Calculated properties

mullite-type Bi2Al4O9, +2% uniaxial strain along [010]
functional: r2SCAN
calculated direct gap Eg,dir: 3.313 eV

RhPt in R-3m
functional: PBE
calculated band gap: 0.00 eV

CoO in P42/mmc
functional: LDA
volume: 8.9 Å³ per atom
experimental value: CoO (Fm-3m): volume = 9.71 Å³/atom (diffraction)

rhombohedral InFeO3 in R-3
functional: WC
remark: doubtful: it includes the strain energy of another functional's geometry
formation energy from the elements: -1.35 eV atom⁻¹

cubic Sn3C5 in P-43m
functional: PBEsol
volume: 12.8 Å³ per atom

SnGe7 in P-43m
functional: SevenNet-l3i5 (machine-learned potential)
lowest zone-center optical phonon frequency (negative if imaginary): 66.95 cm^-1

tetragonal GeHf5N8 in I-4
functional: PET-OMat-S (machine-learned potential)
Voigt–Reuss–Hill shear modulus: 31.18 GPa
modulus of elasticity (Hill average): 85.22 GPa
C11: 136.5 GPa
C12: 129.6 GPa
C13: 63.88 GPa
C33: 174.0 GPa

orthorhombic V7WCN5 in Amm2, +5.4% shear strain between [100] and [010]
functional: PBE
DOS within ~0.4 eV of EF: 0.575 states/eV per atom
strain energy per atom: 18.17 meV per atom
shearing stress: 10.72 GPa

FeTaS4 in P-6m2, +3% biaxial strain in the (0001) plane
functional: PBE+D3(BJ)
volume: 18.1 Å³ per atom

orthorhombic TiO2 in Pca2_1, on the lattice of HfO2
functional: HSE06
calculated direct gap Eg,dir: 3.422 eV
experimental value: unstrained TiO2 (anatase, I41/amd): smallest direct gap = 3.5 eV

tetragonal Fe5Co2PdNi2 in P4/mmm, at 6 GPa
functional: r2SCAN
calculated band gap: 0.00 eV

orthorhombic Pb2TiRuO6 in Pmm2
functional: AM05
remark: doubtful: the k-mesh, or the interpolation on it, may be too coarse
DOS within ~0.2 eV of EF: 0.394 states/eV per atom
spin polarization around the Fermi energy: 19.10 %

VCl2 in C2/m
functional: PBE+D3(BJ)
length of lattice vector a: 5.826 Å
b: 3.581 Å
lattice constant c: 5.826 Å
density ρ: 3.331 g/cm^3
mean nearest-neighbor separation: 2.447 Å
angle between the a and c axes of the conventional cell: 92.18 °
experimental value: VCl2 (hexagonal, P-3m1): density = 3.09 g/cm³

orthorhombic YNbCoAu in Amm2, -1.5% uniaxial strain along [001]
functional: SevenNet-l3i5 (machine-learned potential)
strain energy per atom: 0.351 meV per atom
uniaxial tensile stress (negative in compression): -0.403 GPa

rhombohedral SnSb2Se2Te2 in R-3m, +0.8% biaxial strain in the (0001) plane
functional: PET-OMat-S (machine-learned potential)
volume: 29.2 Å³ per atom

monoclinic Pb2HfSnO6 in C2/m
functional: HSE06
calculated band gap: 3.45 eV